Computed values

Q: What does rVV10 give for Ta2VN3 (P-6)?
A: The formation energy per atom is -1.11 eV per atom.

Q: What does PBEsol give for MgZnO2 (P-4m2) (+0.8% biaxial strain in the (100) plane)?
A: The lattice constant c is 4.517 angstrom, the volumetric mass density is 4.240 g/cm3, the average nearest-neighbor distance is 1.974 angstrom, the minimum distance from Zn to its nearest neighbors is 1.983 angstrom, the maximum first-shell bond length around zinc is 1.986 angstrom and the ε_zz (z normal to the (100) plane) is -0.780 %.

Task: estimate the LDA result for zinc-blende mercuric telluride.
Answer: cell volume per atom 33.2 Å3/atom
Experimentally, HgTe (F-43m) has a volume of 33.50 Å³/atom (diffraction).

Task: estimate the PBE result for TaNb (Pm-3m) (remark: without LO-TO splitting).
Answer: ω_max(Γ) 189 cm-1